compound, symmetry, case, method, remark, result, observed
Se2S, P21, at 8 GPa, GLLB-SC, -, mean electron mass 0.39 electron masses, -
Nb2Ta2Ti2C3, "C2/m, No. 12", -, MACE-MPA-0 (machine-learned potential), -, volume 14 Å³ per atom, -
Heusler Co2MnSi, "Fm-3m, No. 225", (001) plane strained biaxially by +0.8%, DFT (PBEsol), -, computed band gap 0.0 eV, "unstrained Co2MnSi (full-Heusler, Fm-3m): band gap 0 eV (metallic, no gap)"
ordered Ta1.5Nb0.5Mo, "I4/mmm, No. 139", I4/mmm atomic arrangement with 56% mixed pairs, rSCAN, doubtful: it includes the strain energy of another functional's geometry, energy of formation -0.1 eV per atom, -
Ge3Nb3N4O6, Amm2, -, SevenNet-0 (machine-learned potential), -, volume 12 Å³ per atom, -
Ag4Cu3Al, I4/mmm, -, PET-OMAD-S (machine-learned potential), -, volume 14 Å³ per atom, -
Li4Tl2Al2Se3S5, P1, -, DFT (PBEsol), -, mean electron mass 0.32 electron masses, -
Fe3N2, "I4/mmm, No. 139", "spin-polarized, FM", rSCAN, -, density of states within about 0.4 eV of the Fermi level 0.581 states/eV per atom; spin polarisation near the Fermi level -30.49 %; largest spin moment on one atom 3.014 μB, -
Ba2AgB2S6, C2/m, -, DFT (r2SCAN), -, energy of formation -1.2 eV per atom, -
Fe2Np, "Fd-3m, No. 227", -, DFT (PBEsol), -, net moment 0.3 μB per atom, "saturation moment per atom 0.867 μB (cubic Laves phase (MgCu2 type), magnetization)"
Nb3W4Mo, P4/mmm, -, DFT (PBEsol), -, lowest optical phonon at the zone centre (negative if imaginary) 65.29 cm⁻¹; reflectance at 589 nm 58.64 %; refractive index at 193 nm 0.971; extinction coefficient at 193 nm 3.152, -
In4ZnMgSe8, "R3m, No. 160", -, DFT (PBEsol), -, volume 25 Å³ per atom, -
Te2SeSO8, Cm, "+1% uniaxial strain along [010], other dimensions held", TASK, -, mean electron mass 0.56 electron masses, -
tetragonal CHN, "I4mm, No. 107", -, r2SCAN+D4, doubtful, hole mass (harmonic mean over directions) 2.674 m_e, -
chromium gallium carbide MAX phase, -, uniaxial strain ∥ [0001]: +3%, PET-OMat-S (machine-learned potential), -, volume 11 Å³ per atom, -
NaBrF2, "R-3m, No. 166", at p = 5 GPa, DFT (PBEsol), -, mean electron mass 0.76 electron masses, -
Ge2SeTe, -, sheet, DFT (PBEsol), -, lowest optical phonon at the zone centre (negative if imaginary) 60.50 cm⁻¹, -
Ti5Cr, Cmmm, -, DFT (r2SCAN), -, energy of formation 0.1 eV per atom, -
In5P2As3, I-4m2, +0.8% biaxial strain in the (110) plane, SOGGA11, doubtful: the gap is so narrow that the bands may be crossed or inverted, computed smallest direct gap 0.071 eV, "In5P2As3 (alloy, F-43m): band gap 0.79 eV (film, 77 K, photoluminescence)"
AuCuCs2Cl2Br4, "I4/mmm, No. 139", uniaxial strain ∥ [100]: -3%, hybrid DFT (HSE06), -, "computed smallest direct gap 1.284 eV; energy relative to the unstrained cell 1.109 meV/atom; uniaxial stress, positive in tension -0.369 GPa", -
InGeS3, "C2/m, No. 12", at p = 1 GPa, r2SCAN+D3(BJ), doubtful, hole mass (harmonic mean over directions) 0.791 m_e, -
Zn3Cd2Mg3O8, "Cm, No. 8", at p = 12 GPa, WC, -, computed band gap 0.6 eV, -
ZnTiO3 (zinc metatitanate), "R32, No. 155", -, hybrid DFT (HSE06), -, volume 10 Å³ per atom, -
Pb2Ca2SbBiSe, "I4mm, No. 107", -, HSE12, -, computed smallest direct gap 0.999 eV, -